DFT results

hybrid DFT (HSE06) predicts that Ga5AlP4Sb2 (Pmm2, No. 25) ((001) biaxial strain, ε = -0.75%) has a lattice parameter along the a axis of 3.988 angstrom, a cell length b of 11.98 angstrom, a c of 5.726 angstrom, a density of 4.510 g/cm^3, a mean distance to the closest neighbouring atom of 2.416 angstrom and a shortest Ga nearest-neighbour distance of 2.361 angstrom.
hybrid DFT (HSE06) gives Ca3GeO (Imma, No. 74) ((001) biaxial strain, ε = +0.75%) a lattice parameter along the a axis of 6.716 angstrom, a cell length b of 9.500 angstrom, a c of 6.665 angstrom, a density of 3.262 g/cm^3, a mean distance to the closest neighbouring atom of 2.524 angstrom and a shortest O nearest-neighbour distance of 2.371 angstrom. As measured, Ca3GeO (Imma) has a = 6.69, b = 9.45, c = 6.69 Å (powder X-ray diffraction, on the paper's own axes).
DFT (r2SCAN) predicts that Hg4SSeTe2 (I-42m, No. 121) has a lattice parameter along the a axis of 6.329 angstrom, a c of 12.58 angstrom, a density of 7.700 g/cm^3, a mean distance to the closest neighbouring atom of 2.671 angstrom, a shortest Hg nearest-neighbour distance of 2.604 angstrom and a largest Hg–ligand distance in the first coordination shell of 2.815 angstrom.
DFT (r2SCAN) predicts that TiBiS2 (P-6m2, No. 187) has a lattice parameter along the a axis of 3.438 angstrom, a c of 8.573 angstrom, a density of 6.072 g/cm^3, a mean distance to the closest neighbouring atom of 2.555 angstrom, a shortest Bi nearest-neighbour distance of 2.826 angstrom and a largest Bi–ligand distance in the first coordination shell of 2.826 angstrom.
DFT (r2SCAN) predicts that PbSnSSe (R3m, No. 160) (at a pressure of 1 GPa) has a lattice parameter along the a axis of 4.216 angstrom, a density of 6.847 g/cm^3 and a volume strain εV of -2.355 %.
DFT (r2SCAN) gives PdNiO2 (R-3m, No. 166) ((0001) biaxial strain, ε = +1%) a lattice parameter along the a axis of 2.887 angstrom, a c of 17.81 angstrom, a density of 7.636 g/cm^3, a mean distance to the closest neighbouring atom of 1.946 angstrom, a shortest Ni nearest-neighbour distance of 1.929 angstrom and a largest Ni–ligand distance in the first coordination shell of 1.929 angstrom.
DFT (r2SCAN) gives Rb2SrCd2S4 (C2/m) (+1% biaxial strain in the (001) plane) a lattice parameter along the a axis of 16.40 angstrom, a cell length b of 4.309 angstrom, a c of 7.968 angstrom, a density of 3.838 g/cm^3, a mean distance to the closest neighbouring atom of 2.785 angstrom and a shortest Rb nearest-neighbour distance of 3.488 angstrom.
hybrid DFT (HSE06) gives Rb4H2ClBr (P2/m, No. 10) (at a pressure of 6 GPa) a lattice parameter along the a axis of 7.324 angstrom, a cell length b of 4.121 angstrom, a c of 7.143 angstrom, a density of 3.740 g/cm^3, a mean distance to the closest neighbouring atom of 2.849 angstrom and an average Rb-site bond length (6 nearest neighbors) of 2.954 angstrom.